Simulation summary

Compound & Symmetry & System & Functional & Remark & Result & measured \\
\hline
15R-carborundum & - & - & PBEsol & - & softest optical mode frequency at q = 0 (negative if unstable) 161.4 cm^-1 & - \\
Tl$_{6}$WO$_{12}$ & R$\bar{3}$ & - & r2SCAN & - & calculated density 10.27 g/cm³; mean nearest-neighbour distance 2.052 Å; lattice parameter along the a axis 9.769 Å; lattice parameter c 9.399 Å; avg. NN distance at the Tl site (6 neighbors) 2.300 Å & - \\
Na$_{2}$SrBr$_{4}$ & C2/m & - & HSE06 & - & calculated E$_{gap}$ 5.36 eV & - \\
HfGa$_{2}$Al & I4/mmm & - & TM & - & volume 16.4 Å³/atom & - \\
Yb$_{4}$AgPt$_{3}$Sb$_{4}$ & P$\bar{4}$3m & - & PBEsol & - & shear modulus (VRH average) 36.61 GPa; VRH Young's modulus 96.34 GPa; ω$_{max}$(Γ) of the simulation cell 155.7 cm^-1; energy relative to the composition-weighted average of YbPtSb and YbAgSb in their F$\bar{4}$3m forms -6.833 meV per atom; VRH Poisson's ratio 0.316; aggregate compressional wave velocity V$_{P}$ 3.511 km s⁻¹ & - \\
Rb$_{4}$LiH$_{5}$ & R$\bar{3}$m & - & HSE06 & - & volume 23.1 Å³/atom & - \\
Ga4P2AsSb & P3m1 & - & PET-OMat-S (machine-learned potential) & - & volume 23.8 Å³/atom & - \\
HfIrPtNi & Pmmm & at the lattice parameters of TiIrPtNi & LDA & - & net magnetization 0.00 μ_B/atom & - \\
bismuthinite (bismuth trisulfide) & - & - & r2SCAN+D3(BJ)-ATM & - & volume 25.2 Å³/atom & volume = 24.91 Å³/atom (diffraction) \\
Al$_{3}$BP$_{4}$ & P$\bar{4}$m2 & - & HSE06 & - & calculated E$_{gap}$ 1.75 eV & - \\
CoPtSi4 & R-3m & - & PET-OMat-S (machine-learned potential) & without LO-TO splitting & highest-frequency Γ mode without LO–TO splitting 376 cm^-1 & - \\
ordered In0.25Ga0.25Al0.5N & C2/m & 12 GPa & r2SCAN & without LO-TO splitting & highest-frequency Γ mode without LO–TO splitting 750 cm^-1 & - \\